Computed values

DFT-LDA gives Hf₀.₅Zr₀.₅O₂ (Pca2₁) doped with Ti at 6.25% of the cation sublattice ((111) thin film under 0% biaxial strain, one quasirandom Hf₁₅Zr₁₅Ti₂O₆₄ supercell) (remark: not checked against measurements) a lattice constant a of 5.186 Å, a lattice constant b of 4.975 Å and a lattice constant c of 4.996 Å.
DFT (r2SCAN) gives Mg-Ta co-doped wurtzite AlN with 16.7% Mg and 8.33% Ta on the cation sites ((0001) thin film under +3% biaxial strain, one quasirandom Al₃₆Mg₈Ta₄N₄₈ supercell) (remark: not checked against measurements) a lattice constant a of 3.279 Å and a lattice constant c of 4.900 Å.
DFT-LDA gives rocksalt AlN co-doped with 2.08% Be on the cation sublattice and 2.08% O on the anion sublattice (zero pressure, one Al₄₇BeN₄₇O SQS) (remark: not checked against measurements) a lattice constant a of 4.007 Å.
r2SCAN+rVV10 gives polar orthorhombic (Pca21) Hf₀.₅Zr₀.₅O₂ with La on 6.25% of the cation sites and compensating vacancies on 1.56% of the O sites ((001) thin film under +1% biaxial strain, one quasirandom Hf₁₅Zr₁₅La₂O₆₃ supercell) (remark: not checked against measurements) a lattice constant a of 5.334 Å, a lattice constant b of 5.117 Å and a lattice constant c of 5.078 Å.
DFT-LDA predicts that Zn-Nb co-doped wurtzite GaN with 16.7% Zn and 8.33% Nb on the cation sites (zero pressure, one Ga₃₆Zn₈Nb₄N₄₈ SQS) (remark: not checked against measurements) has a lattice constant a of 3.187 Å and a lattice constant c of 5.164 Å.
DFT (r2SCAN) gives polar orthorhombic (Pca21) ZrO2 with Y on 6.25% of the cation sites and compensating vacancies on 1.56% of the O sites ((111) film at -3% biaxial strain, one quasi-random Zr30Y2O63 cell) (remark: not checked against measurements) a lattice constant a of 5.221 Å, a lattice constant b of 5.043 Å and a lattice constant c of 5.097 Å.
r2SCAN+rVV10 gives polar orthorhombic (Pca21) Hf₀.₅Zr₀.₅O₂ with Sr on 6.25% of the cation sites and compensating vacancies on 3.12% of the O sites ((111) thin film under -2% biaxial strain, one quasirandom Hf₁₅Zr₁₅Sr₂O₆₂ supercell) (remark: not checked against measurements) a lattice constant a of 5.234 Å, a lattice constant b of 5.021 Å and a lattice constant c of 5.091 Å.
DFT (r2SCAN) gives polar orthorhombic (Pca21) HfO2 with Ca on 3.12% of the cation sites and compensating vacancies on 1.56% of the O sites ((001) film at +2% biaxial strain, one quasi-random Hf31CaO63 cell) (remark: not checked against measurements) a lattice constant a of 5.356 Å, a lattice constant b of 5.134 Å and a lattice constant c of 5.024 Å.
DFT (PBEsol) gives layered hexagonal (held flat) GaN with B on 16.7% of the cation sites (clamped to the wurtzite phase's (0001) plane at -3% biaxial strain, one quasi-random Ga40B8N48 cell) (remark: not checked against measurements) a lattice constant a of 2.982 Å and a lattice constant c of 6.038 Å.
DFT (PBEsol) gives wurtzite Al0.67Sc0.33N with Zn on 12.5% of the cation sites and compensating vacancies on 4.17% of the N sites (stress-free, one quasi-random Al26Sc16Zn6N46 cell) (remark: not checked against measurements) a lattice constant a of 3.316 Å and a lattice constant c of 4.924 Å.
RPBE predicts that Ta in Im-3m (under a constant hydrostatic pressure of 4 GPa) has a lattice constant a of 3.315 Å. As measured, Ta (bcc, Im-3m) at ambient pressure has a = 3.303 Å (bulk).
DFT (PBEsol) predicts that polar orthorhombic (Pca21) Hf₀.₅Zr₀.₅O₂ with Ba on 6.25% of the cation sites and compensating vacancies on 3.12% of the O sites (zero pressure, one Hf₁₅Zr₁₅Ba₂O₆₂ SQS) (remark: not checked against measurements) has a lattice constant a of 5.286 Å, a lattice constant b of 5.033 Å and a lattice constant c of 5.115 Å.
DFT (PBEsol) gives polar orthorhombic (Pca21) Hf0.5Zr0.5O2 with Mn on 6.25% of the cation sites and compensating vacancies on 3.12% of the O sites (stress-free, one quasi-random Hf15Zr15Mn2O62 cell) (remark: not checked against measurements) a lattice constant a of 5.232 Å, a lattice constant b of 5.028 Å and a lattice constant c of 5.082 Å.
DFT (r2SCAN) predicts that Er-doped wurtzite GaN with Er on 16.7% of cation sites (zero pressure, one Ga₄₀Er₈N₄₈ SQS) (remark: not checked against measurements) has a lattice constant a of 3.285 Å and a lattice constant c of 5.254 Å.
DFT (r2SCAN) gives polar orthorhombic ZrO₂ (S.G. 29, Pca21), 1.56% O site vacancies, uncompensated (Zr₃₂O₆₃ cell, film with (001) orientation at +2% equibiaxial strain) (remark: not checked against measurements) a lattice constant a of 5.390 Å, a lattice constant b of 5.174 Å and a lattice constant c of 5.033 Å.
DFT (r2SCAN) gives tetragonal Na₃Hg₂ in #136 a lattice constant a of 8.449 Å and a lattice constant c of 7.700 Å. Measurements on it find a = 8.52, c = 7.8 Å (tetragonal).
DFT (PBEsol) predicts that a (110) SrO/BaO superlattice in the rock-salt structure (period of 1 + 1 cation planes, relaxed to zero stress, P4mm symmetry, axes a_pc ≤ b_pc) (remark: not checked against measurements) has a lattice constant a of 5.303 Å, a lattice constant b of 5.303 Å, a lattice constant c of 5.391 Å and a volume per formula unit of 37.90 Å³.
DFT (PBEsol) gives perovskite-type CaTiO₃ ((001) film at +2% biaxial strain, space group Pmn21, pseudocubic axes a ≤ b) (remark: not checked against measurements) a lattice constant a of 3.880 Å, a lattice constant b of 3.880 Å, a lattice constant c of 3.754 Å, a volume per formula unit of 56.51 Å³ and a mean bond angle at the anions that join octahedra of 153.7 degrees.
DFT (r2SCAN) gives LaAg3Al2 in P6/mmm a lattice constant a of 5.748 Å and a lattice constant c of 4.248 Å. In the lab, it shows a = 5.565, c = 4.521 Å (diffraction).
DFT (r2SCAN) gives orthorhombic NiSi in #62 (cell setting with b < a < c) a lattice constant a of 5.113 Å, a lattice constant b of 3.343 Å and a lattice constant c of 5.570 Å. Experimentally, it has a = 5.186, b = 3.331 Å (orthorhombic Pnma, Pnma setting, powder XRD, on the paper's own axes).
r2SCAN+rVV10 predicts that perovskite CaZrO3 ((111) film at -2% biaxial strain, space group P21/c, pseudocubic axes a ≤ b ≤ c) (remark: not checked against measurements) has a lattice constant a of 3.943 Å, a lattice constant b of 3.993 Å, a lattice constant c of 3.993 Å, a volume per formula unit of 62.78 Å³, a mean bond angle at the anions that join octahedra of 144.4 degrees and a largest deviation of a cell angle from 90° of 2.1 degrees.
DFT-LDA gives polar orthorhombic (Pca21) ZrO2 with Ce on 6.25% of the cation sites ((111) film at -2% biaxial strain, one quasi-random Zr30Ce2O64 cell) (remark: not checked against measurements) a lattice constant a of 5.178 Å, a lattice constant b of 5.014 Å and a lattice constant c of 5.036 Å.
DFT (r2SCAN) predicts that a random wurtzite Al0.667In0.333N alloy has a lattice constant a of 3.248 Å, a lattice constant c of 5.233 Å, a mean Al-N bond length of 1.914 Å and a mean In-N bond length of 2.133 Å.
DFT-LDA gives a SrTiO₃/SrHfO₃ superlattice (perovskite structure, (111) orientation) (period of 1 + 1 cation planes, relaxed to zero stress, P21/c, pseudocubic frame with a ≤ b ≤ c) (remark: not checked against measurements) a lattice constant a of 3.940 Å, a lattice constant b of 3.952 Å, a lattice constant c of 3.952 Å, a volume per formula unit of 61.54 Å³, a mean bond angle at the anions that join octahedra of 161.7 degrees and a largest deviation of a cell angle from 90° of 0.1 degrees.
DFT (r2SCAN) gives a random fcc Ag0.75Pd0.25 alloy a lattice constant a of 4.050 Å, a mean Ag-Ag bond length of 2.876 Å, a mean Ag-Pd bond length of 2.849 Å and a mean Pd-Pd bond length of 2.848 Å.
DFT-LDA gives Ca-doped wurtzite ZnO with Ca on 41.7% of cation sites (zero pressure, one Zn₂₈Ca₂₀O₄₈ SQS) (remark: not checked against measurements) a lattice constant a of 3.456 Å and a lattice constant c of 5.045 Å.
r2SCAN+rVV10 gives zinc blende AlN with Er on 16.7% of the cation sites (stress-free, one quasi-random Al40Er8N48 cell) (remark: not checked against measurements) a lattice constant a of 4.501 Å.
DFT-LDA predicts that polar orthorhombic (Pca21) Hf₀.₅Zr₀.₅O₂ with Mg on 6.25% of the cation sites and compensating vacancies on 3.12% of the O sites ((111) thin film under +2% biaxial strain, one quasirandom Hf₁₅Zr₁₅Mg₂O₆₂ supercell) (remark: not checked against measurements) has a lattice constant a of 5.211 Å, a lattice constant b of 5.044 Å and a lattice constant c of 5.040 Å.
DFT-LDA gives Sr-Ge co-doped wurtzite GaN with 12.5% Sr and 12.5% Ge on the cation sites (zero pressure, one Ga₃₆Sr₆Ge₆N₄₈ SQS) (remark: not checked against measurements) a lattice constant a of 3.244 Å and a lattice constant c of 5.250 Å.
DFT-LDA predicts that NaCl-type MgO with 1 Be substituted for Mg per 16 formula units ((111) film at -2% biaxial strain, space group Cm, pseudocubic axes a ≤ b ≤ c) (remark: not checked against measurements) has a lattice constant a of 4.102 Å, a lattice constant b of 4.102 Å, a lattice constant c of 4.112 Å, a volume per formula unit of 17.29 Å³ and a largest deviation of a cell angle from 90° of 1.2 degrees.
r2SCAN+rVV10 gives polar orthorhombic (Pca21) HfO2 with Sn on 3.12% of the cation sites (stress-free, one quasi-random Hf31SnO64 cell) (remark: not checked against measurements) a lattice constant a of 5.233 Å, a lattice constant b of 5.017 Å and a lattice constant c of 5.044 Å.
DFT-LDA predicts that NaCl-type GaN with Lu substituting 8.33% of the cations (zero pressure, one Ga₄₄Lu₄N₄₈ SQS) (remark: not checked against measurements) has a lattice constant a of 4.235 Å.